{"compound": "Pb2SbI", "space_group": "#156", "method": "PET-MAD-S 1.6 (machine-learned potential)", "formation energy from the elements [eV per atom]": -0.36}
{"compound": "Na5Cl3I2", "space_group": "#12", "system": "+0.5% biaxial strain in the (001) plane", "method": "DFT-PBE", "remark": "doubtful", "harmonic average of the effective mass of holes over crystal directions [m_0]": 1.150}
{"compound": "ZrFe6Ge6", "space_group": "#191", "system": "+2.4% biaxial strain in the (11-20) plane", "method": "DFT-PBEsol", "average volume per atom [A^3/atom]": 13.4, "lab value": "unstrained ZrFe6Ge6 (P6/mmm): volume 13.59 Å³/atom (diffraction)"}
{"compound": "BaMgTe2O7", "space_group": "#40", "system": "-1.5% uniaxial strain along [100]", "method": "HSE06@PBE", "computed lowest direct bandgap [eV]": 3.866}
{"compound": "In3P2As", "space_group": "Imm2", "method": "GFN1-xTB (tight binding)", "polycrystalline shear modulus in the Voigt-Reuss-Hill approximation [GPa]": 20.50, "isotropic Young's modulus in the Voigt–Reuss–Hill (VRH) scheme [GPa]": 55.43, "Voigt-Reuss-Hill Poisson ratio ν_VRH": 0.352, "empirically estimated Vickers hardness [GPa]": 3.096, "aggregate compressional wave velocity V_P [km s⁻¹]": 4.264, "polycrystalline transverse sound velocity [km s⁻¹]": 2.039}
{"compound": "PbGe5", "space_group": "#12", "system": "-1.5% uniaxial strain along [100]", "method": "DFT-PBE", "unit cell dimension a [angstrom]": 15.59, "b [angstrom]": 4.142, "c-axis length [angstrom]": 10.24, "ρ_calc [g/cc]": 5.948, "average nearest-neighbor distance ⟨d_NN⟩ [angstrom]": 2.542, "shortest Ge nearest-neighbour distance [angstrom]": 2.453}
{"compound": "RuIr", "space_group": "#123", "method": "DFT-r2SCAN", "DOS within ~0.2 eV of E_F [states/eV per atom]": 0.885, "Fermi velocity averaged over the Fermi surface [10⁵ m/s]": 7.132}
{"compound": "Li2S3 (lithium trisulfide)", "space_group": "#36", "method": "DFT-PBEsol", "lowest Γ-point phonon frequency excluding acoustic modes (imaginary reported as negative) [1/cm]": 62.83, "average high-frequency dielectric constant": 5.887, "n_avg (long-wavelength limit, mean over directions)": 2.426}
{"compound": "Sn2VMn3O8", "space_group": "#12", "method": "PBE+U", "formation energy from the elements [eV per atom]": -1.93}
{"compound": "TiO2 (titanium dioxide)", "space_group": "#137", "system": "at 2 GPa", "method": "PET-MAD-S 1.6 (machine-learned potential)", "average volume per atom [A^3/atom]": 9.8, "lab value": "TiO2 (P42/mnm) at ambient pressure: volume 10.39 Å³/atom (diffraction)"}
{"compound": "cubic cesium silver antimony bromide", "method": "DFT-r2SCAN", "average volume per atom [A^3/atom]": 35.4}
{"compound": "Zr2CN", "space_group": "R-3m", "method": "DFT-r2SCAN", "remark": "doubtful: it includes the strain energy of another functional's geometry", "energy difference ΔE with respect to the P-3m1 ordered configuration [meV/atom]": -31.82}